Computed values

## tetragonal Tm-Pd-In compound Tm₂Pd₂In (space group P4/mbm)
r²SCAN results
formation energy: -0.96 eV per atom

## ZrSe5 (space group Cmcm)
rev-vdW-DF2 results
formation energy: -0.71 eV per atom

## tetragonal barium copper scandium oxide Ba₂CuScO₄ (space group P4/mmm)
r²SCAN results
formation energy: -2.80 eV per atom

## BaMgFe4O7 (space group Cc)
r2SCAN+U results
formation energy: -2.02 eV per atom

## chalcopyrite silver aluminum telluride
HSE06+D3 results
formation energy: -0.39 eV per atom

## orthorhombic VO (vanadium monoxide) (space group Pmmn)
HSE06 results
formation energy: -2.48 eV per atom
experimental value: VO (Fm-3m): formation enthalpy -418.4 kJ/mol (298 K)

## orthorhombic LuB₂C (space group Pbam)
r²SCAN results
formation energy: -0.62 eV per atom

## tetragonal AgHg₂BSe₄ (space group I-4)
r2SCAN+rVV10 results
formation energy: -0.16 eV per atom

## monoclinic LaAs₂ (lanthanum diarsenide) (space group P2₁/c)
r²SCAN results
formation energy: -1.24 eV per atom

## Si2TeSe (space group R-3m)
r²SCAN results
formation energy: 0.23 eV per atom

## cubic Pt-In compound PtIn₂ (space group Fm-3m)
r²SCAN results
formation energy: -0.61 eV per atom

## AlB2-type manganese diboride (space group P6/mmm)
r²SCAN results
formation energy: -0.34 eV per atom
experimental value: formation enthalpy -63.3 kJ/mol, or -0.2187 eV/atom (298 K, solution calorimetry)

## hexagonal Y-Fe-Ir compound Y₂FeIr₃ (space group P6₃/mmc)
r²SCAN results
formation energy: -0.74 eV per atom

## monoclinic C₆H₅N₃ (space group P2₁/c)
r²SCAN results
formation energy: 0.01 eV per atom

## La12Co6Pb (space group Im-3)
r²SCAN results
formation energy: -0.11 eV per atom

## hexagonal barium tin oxide BaSn₃O₄ (space group P-62c)
HSE06 results
formation energy: -1.69 eV per atom

## HgCd2SeS2 (space group Cmc21)
r2SCAN+rVV10 results
formation energy: -0.58 eV per atom

## CoH6C4O6 (space group P21/c)
r2SCAN+rVV10 results
formation energy: -0.83 eV per atom

## monoclinic calcium vanadium oxide Ca₅VO₆ (space group C2/m)
HSE06 results
formation energy: -2.89 eV per atom

## fresnoite-type Ba₂VSi₂O₈
r²SCAN results
formation energy: -3.14 eV per atom

## orthorhombic lithium niobium chloride LiNb₆Cl₁₉ (space group Pmma)
r2SCAN+rVV10 results
formation energy: -1.70 eV per atom

## Rb6O2Te (space group Fm-3m)
r²SCAN results
formation energy: -1.04 eV per atom

## tetragonal Ba₈Y₄CuMo₃O₂₄ (space group I4/m)
r2SCAN+U+rVV10 results
formation energy: -3.00 eV per atom

## orthorhombic nickel iridium oxide NiIrO₄ (space group Cmmm)
r²SCAN results
formation energy: -0.96 eV per atom